PBE+D3 predicts that Se (P3121) (-0.75% biaxial strain in the (0001) plane) has a computed smallest direct gap of 0.588 eV. When unstrained Se (P3221) is measured, the smallest direct gap is 1.95 eV (at an unstated temperature).
MS2 gives TiO2 (P42/nmc) (on the lattice of HfO2) a computed smallest direct gap of 2.447 eV. As measured, unstrained TiO2 (anatase, I41/amd) has a smallest direct gap of 3.98 eV (experiment quoted from earlier work).
mBJ predicts that AgHgS3Sb (Cc, #9) (using the AgHgAsS3 cell parameters) has a computed smallest direct gap of 1.711 eV.
DFT-PBEsol predicts that CdGe2O7Sn (C2, #5) (+2% uniaxial strain parallel to [100]) has a computed smallest direct gap of 1.954 eV.
DFT-PBEsol gives beta-Si3N4 (P63/m) a computed smallest direct gap of 4.380 eV. Experiment gives Si3N4 (c (cubic), Fd-3m) a band gap of 4.8 eV.
hybrid DFT (HSE06) predicts that CuGaBr4 (P2/m) (on the lattice of CuGaCl4) (remark: doubtful: the step to a band edge, which was taken from another method's bands, may not hold here) has a computed smallest direct gap of 1.495 eV.
DFT (r2SCAN) gives Al2AsP (R3m, #160) (at 3 GPa) a computed smallest direct gap of 2.599 eV.
HSE06@PBE predicts that HfO4Si (C2, #5) (at 4 GPa) has a computed smallest direct gap of 7.186 eV.
hybrid DFT (HSE06) predicts that the bismuth antimonide BiSb (R3m, #160) has a computed smallest direct gap of 0.596 eV.
DFT-PBE gives the lead zirconium titanium oxide Pb3Zr2TiO9 (Amm2, #38) ((001) plane strained biaxially by -0.5%) a computed smallest direct gap of 2.864 eV.
hybrid DFT (HSE06) predicts that Br2CdP2Y2 (R3m, #160) ((0001) plane strained biaxially by -1.5%) has a computed smallest direct gap of 1.201 eV.
HSE06@PBE predicts that the gallium aluminum nitride GaAlN2 (P3m1, #156) ((0001) plane strained biaxially by +2%) has a computed smallest direct gap of 3.407 eV.
PBEsol+D3 predicts that a nanosheet of AsBi2Sb3Se4Te5 (uniaxial Δa/a0 = +2.4%, with a the shortest lattice vector) has a computed smallest direct gap of 0.687 eV.
r2SCAN+D4 gives β-Sb2Te3 (remark: doubtful: the k-points may have missed a band edge, or a crossing of bands) a computed smallest direct gap of 0.445 eV.
vdW-DF-cx predicts that Pb2TiSnO6 (P4/mmm) has a computed smallest direct gap of 1.874 eV.
hybrid DFT (HSE06) predicts that zinc-blende AlP (F-43m) (-1.6% biaxial strain in the (001) plane) has a computed smallest direct gap of 4.087 eV. In experiments on unstrained AlP (F-43m), the smallest direct gap is 3.6 eV (298 K, at zone centre).
HSE06@PBE gives La2O3 (P6/mmm) (+2% biaxial strain in the (0001) plane, other dimensions held) a computed smallest direct gap of 3.524 eV. When La2O3 (C-form, Ia-3) is measured, the optical gap is 5.6 eV (film, onset of strong absorption, UV absorption edge).
HSE06@PBE predicts that the magnesium tin oxide MgSn4O5 (P6_3mc, #186) has a computed smallest direct gap of 1.427 eV.
mBJ gives the hafnium zirconium oxide Hf3ZrO8 (P-4m2, #115) ((100) plane strained biaxially by -0.8%) a computed smallest direct gap of 5.499 eV.
DFT-PBE gives O2Si (C2, #5) ((001) plane strained biaxially by -1%) a computed smallest direct gap of 5.699 eV. Experimentally, unstrained O2Si (P42/mnm) has an optical gap of 8.75 eV (single crystal, 290 K, optical absorption threshold).
LAK predicts that the barium strontium zirconium oxide BaSrZr2O6 (P4/mmm, #123) has a computed smallest direct gap of 4.211 eV.
DFT-PBEsol predicts that Li2CaSrH6 (P4/mmm) has a computed smallest direct gap of 1.331 eV.
PBE0@PBE gives the silver gold sulfide AgAuS (Cmcm, #63) a computed smallest direct gap of 1.866 eV.
DFT-PBEsol predicts that BaHfO6SrZr (Pmmm, #47) (applied [001]–[010] shear of +0.75%) (remark: doubtful: the cells may differ in a second way, such as a distortion that only some of them made, so their differences needn't come from the stated change) has a computed smallest direct gap of 3.533 eV.